Simulation summary

| Formula | Symmetry | Case | experiment | Theory | Remark | Result |
|---|---|---|---|---|---|---|
| Pb2F2ClBr | P4mm | - | - | HSE06 | - | computed smallest direct gap 4.066 eV |
| Cu2GeSe3 | P31m | - | Cu2GeSe3 (Cc): volume = 21.48 Å³/atom (293 K, diffraction) | r²SCAN | - | volume 21.8 Å³ per atom |
| GaPd2SrZn | #119 | - | - | PET-OMAD-S (machine-learned potential) | - | lowest ω_opt(Γ) (< 0 if imaginary) 74.74 cm-1 |
| GdOF | P4/nmm | - | - | PBEsol | - | max. atomic spin moment ms 6.864 μB |
| HfTiCu4Al2 | P-6m2 | - | - | PET-OMat-S (machine-learned potential) | - | bulk modulus B 130 GPa |
| 2H-gallium(II) sulfide | - | +3% uniaxial strain parallel to [11-20] | - | optB88-vdW | - | E_strained − E_unstrained 5.524 meV per atom; uniaxial normal stress (compression negative) 2.595 GPa |
| Ag2HgPbTe4 | #121 | - | - | PET-OMat-S (machine-learned potential) | without LO-TO splitting | ω_max(Γ) 132 cm-1 |
| 2H-tungsten diselenide | - | - | thermal conductivity = 2.45 W/(m K) (along c, 295 K, time-domain thermoreflectance) | rVV10 | doubtful: two programs disagree under rVV10 | c-axis κ_lat at room temperature 2.917 W m-1 K-1 |
| Hg2Mg3Se5 | #119 | - | - | vdW-DF-cx | - | conduction-band effective mass 0.10 m_0 |
| Cu2LaMgZn2 | #164 | - | - | rev-vdW-DF2 | - | volume 18.7 Å³ per atom |
| Hg3MgSSe2Te | #8 | biaxially strained by +2.4% in the (100) plane | - | HSE06 | - | computed band gap 0.65 eV |
| ScAuAg | I4mm | - | - | r²SCAN | - | formation energy from the elements -0.63 eV/atom |
| Cu2Se2Sr | #139 | - | - | PBEsol0 | - | computed band gap 2.25 eV |
| antiperovskite Co3MgC | Pm-3m | - | - | HSE06 | doubtful | lowest ω_opt(Γ) (< 0 if imaginary) 160.4 cm-1 |
| Na2S2Se2SiZn | #42 | biaxially strained by -1.2% in the (010) plane | - | PBEsol | - | E_strained − E_unstrained 2.026 meV per atom; average in-plane normal stress (+ tensile, − compressive) -1.145 GPa |
| Sr2PtAl | R3m | - | - | RPA@r²SCAN | - | formation energy from the elements -0.64 eV/atom |
| HfNbSn | #107 | - | - | LDA | - | formation energy from the elements -0.29 eV/atom |
| zinc-blende MgSe | F-43m | +1.5% biaxial strain in the (111) plane | - | PET-MAD-S 1.6 (machine-learned potential) | - | E_strained − E_unstrained 3.361 meV per atom; average in-plane normal stress (+ tensile, − compressive) 1.325 GPa |
| HfMoN3Zr | #187 | - | - | rev-vdW-DF2 | - | density of states within about 0.4 eV of the Fermi energy 0.542 states/eV per atom |
| Y2TiAlC | P4/mmm | - | - | PET-OMAD-S (machine-learned potential) | - | bulk modulus B 96 GPa |
| La2Ag2Al | Immm | - | - | PBEsol+U | - | density of states within about 0.2 eV of the Fermi energy 1.032 states/eV per atom |
| Co3LaPd2 | #65 | -2% uniaxial strain parallel to [010] | - | r²SCAN+rVV10 | - | total magnetic moment per atom 0.85 Bohr magnetons per atom |
| Co2NbSi2Ta | #115 | biaxially strained by -0.75% in the (001) plane | - | r²SCAN+rVV10 | - | volume 14.4 Å³ per atom |
| AlW4 | #87 | - | - | HSE06 | - | lowest ω_opt(Γ) (< 0 if imaginary) 155.0 cm-1 |